First-principles data

[PET-OMat-S (machine-learned potential)] Ni3Sn-type Ni₃Zr: average volume per atom = 13.1 A^3/atom [experimental value: volume = 13.27 Å³/atom (diffraction)]
[PBEsol] CoNiSi₄ (P4/mmm): average volume per atom = 12.6 A^3/atom
[PBEsol] A15 trimolybdenum silicide (Pm3̄n): average volume per atom = 14.4 A^3/atom [experimental value: volume = 14.64 Å³/atom (diffraction)]
[PBEsol] CdSi2 (P-3m1): average volume per atom = 19.2 A^3/atom
[PBEsol] RuMo (P6̄m2): average volume per atom = 14.3 A^3/atom
[MS2] CdZnS₂ (P4̄m2): average volume per atom = 22.3 A^3/atom
[rSCAN] LiRhIn₂ (Fm3̄m): average volume per atom = 16.9 A^3/atom
[PET-OMat-S (machine-learned potential)] ScGa2AlN4 (P-4m2): average volume per atom = 12.2 A^3/atom
[r²SCAN] wurtzite AlN (P63mc): average volume per atom = 10.4 A^3/atom [experimental value: volume = 10.43 Å³/atom (diffraction)]
[LAK] ferroelectric lithium metaniobate (R3c), at p = 16 GPa: average volume per atom = 9.9 A^3/atom [experimental value: LiNbO3 (R3c) at ambient pressure: volume = 10.62 Å³/atom (300 K, diffraction)]
[PET-OMAD-S (machine-learned potential)] Ti₂Cd (I4/mmm): average volume per atom = 17.6 A^3/atom [experimental value: volume = 18.36 Å³/atom (diffraction)]
[CHGNet 0.3.0 (machine-learned potential)] B2 AuZn (Pm3̄m), at p = 10 GPa: average volume per atom = 15.1 A^3/atom [experimental value: AuZn (Pm-3m) at ambient pressure: volume = 15.58 Å³/atom (diffraction)]
[TPSS] sodium antimony hexafluoride (Fm3̄m): average volume per atom = 18.9 A^3/atom [experimental value: volume = 17.13 Å³/atom (diffraction)]
[PET-OMAD-S (machine-learned potential)] VCoSi (F4̄3m): average volume per atom = 12.9 A^3/atom [experimental value: VCoSi (Pnma): volume = 12.23 Å³/atom (293 K, diffraction)]
[LDA] WNb₂ (P3̄m1): average volume per atom = 16.5 A^3/atom
[PET-OMat-S (machine-learned potential)] zinc-blende BP (F-43m), +2.4% biaxial strain in the (001) plane: average volume per atom = 12.2 A^3/atom [experimental value: unstrained BP (F-43m): volume = 11.77 Å³/atom (diffraction)]
[PBE] face-centered cubic gold, at p = 4 GPa: average volume per atom = 17.8 A^3/atom [experimental value: Au (Fm-3m) at ambient pressure: volume = 16.96 Å³/atom (diffraction)]
[LDA] zinc-blende ZnSe (F-43m), at 1 GPa: average volume per atom = 21.2 A^3/atom [experimental value: ZnSe (F-43m) at ambient pressure: volume = 22.76 Å³/atom (diffraction)]
[LDA] SrGaGeH (P3m1), (0001) in-plane biaxial strain of +1%: average volume per atom = 18.3 A^3/atom
[PBEsol] Sc2InAlN4 (R-3m): average volume per atom = 10.8 A^3/atom
[PBEsol] Y₃Ag₂Ir (P3̄m1): average volume per atom = 21.5 A^3/atom
[PBEsol] Ag₂In (R3̄m): average volume per atom = 18.7 A^3/atom
[LDA] Ti₂CIn MAX phase: average volume per atom = 14.3 A^3/atom
[PBEsol] cadmium monoxide (Fm3̄m), at p = 6 GPa: average volume per atom = 12.6 A^3/atom [experimental value: CdO (Fm-3m) at ambient pressure: volume = 12.94 Å³/atom (diffraction)]